{"formula": "BaSrMgB₂S₆", "sg": "Cm", "case": "+1% biaxial strain in the (100) plane", "xc": "DFT (r2SCAN)", "volume per atom [A^3/atom]": 22}
{"formula": "AgSnSb", "sg": "F-43m", "case": "+1.5% uniaxial strain along [001]", "xc": "DFT (LDA)", "volume per atom [A^3/atom]": 25}
{"formula": "SnHf₃CGe₃", "sg": "P3m1", "xc": "hybrid DFT (HSE06)", "volume per atom [A^3/atom]": 25}
{"formula": "La₂MnO₄", "sg": "I4/mmm", "xc": "vdW-DF2", "remark": "not the ground state", "volume per atom [A^3/atom]": 16}
{"formula": "HfMnAu₄", "sg": "P4/mmm", "case": "at 16 GPa", "xc": "DFT-PBEsol", "volume per atom [A^3/atom]": 16}
{"formula": "MoSi2-type Au2Al", "sg": "I4/mmm", "case": "+1.6% uniaxial strain along [110]", "xc": "PET-OMat-S (machine-learned potential)", "volume per atom [A^3/atom]": 17}
{"formula": "Sr₆ZrO₈", "sg": "Fm3̄m", "xc": "PET-OMAD-S (machine-learned potential)", "volume per atom [A^3/atom]": 17}
{"formula": "Cd₂SrS₃", "sg": "Immm", "xc": "hybrid DFT (HSE06)", "volume per atom [A^3/atom]": 23}
{"formula": "La₂Si₃", "sg": "Imm2", "xc": "DFT (r2SCAN)", "volume per atom [A^3/atom]": 25}
{"formula": "Fe₄As₃PTe₄", "sg": "P1", "xc": "DFT-PBEsol", "volume per atom [A^3/atom]": 17}
{"formula": "SrGaH₅", "sg": "F4̄3m", "xc": "hybrid DFT (HSE06)", "volume per atom [A^3/atom]": 11}
{"formula": "ordered Mg₀.₇₅Zn₀.₂₅O", "sg": "C2/m", "case": "-1.5% biaxial strain in the (100) plane", "xc": "rigid-ion Morse (force field)", "volume per atom [A^3/atom]": 9}
{"formula": "pyrite-type SiN₂", "case": "-1% uniaxial strain along [111]", "xc": "r2SCAN+D3(BJ)", "volume per atom [A^3/atom]": 7}
{"formula": "TiSnPtSe6", "sg": "P312", "xc": "optB88-vdW", "volume per atom [A^3/atom]": 25}
{"formula": "Sn4Si3C", "sg": "P3m1", "case": "+0.75% biaxial strain in the (0001) plane", "xc": "DFT (r2SCAN)", "volume per atom [A^3/atom]": 25}
{"formula": "Pt2CuGa", "sg": "Cmmm", "xc": "DFT-PBEsol", "volume per atom [A^3/atom]": 14}
{"formula": "InAl2GaP3As", "sg": "Amm2", "xc": "DFT-PBEsol", "volume per atom [A^3/atom]": 22}
{"formula": "IrRh2Al3", "sg": "P4/mmm", "xc": "TPSS", "volume per atom [A^3/atom]": 13}
{"formula": "CaGaH₅", "sg": "P2₁", "case": "+3% biaxial strain in the (001) plane", "xc": "r2SCAN+D3(BJ)", "volume per atom [A^3/atom]": 11}
{"formula": "9R-BaRuO3", "sg": "R-3m", "case": "-0.8% uniaxial strain along [0001]", "measured": "unstrained BaRuO3 (R-3m): volume 13.78 Å³/atom (diffraction)", "xc": "PET-MAD-S 1.6 (machine-learned potential)", "volume per atom [A^3/atom]": 14}
{"formula": "GaAl₂B₂P₅", "sg": "R3m", "xc": "optB88-vdW", "volume per atom [A^3/atom]": 17}
{"formula": "TiRh₂Li", "sg": "P4/mmm", "xc": "DFT (r2SCAN)", "volume per atom [A^3/atom]": 13}
{"formula": "Y₃ZnAl₃Si₂", "sg": "P6̄2m", "xc": "r2SCAN+SOC", "volume per atom [A^3/atom]": 20}
{"formula": "CoGe₂", "sg": "Pnnm", "xc": "DFT (r2SCAN)", "volume per atom [A^3/atom]": 15}